| crystal | space group | case | method | volume per atom [Å³/atom] | experimental value |
|---|---|---|---|---|---|
| scheelite-type YVO4 | I41/a | - | r2SCAN meta-GGA | 11.8 | YVO4 (I41/amd): volume = 13.28 Å³/atom (diffraction) |
| SiO2 | P21 | 8 GPa | PET-OMat-S (machine-learned potential) | 12.4 | SiO2 (P3221) at ambient pressure: volume = 12.55 Å³/atom (diffraction) |
| NiCu3 | Cmmm | - | PET-OMat-S (machine-learned potential) | 11.5 | - |
| V3Zn6Al2Ga | C2/m | -1.5% biaxial strain parallel to (001) | r2SCAN+SOC | 13.4 | - |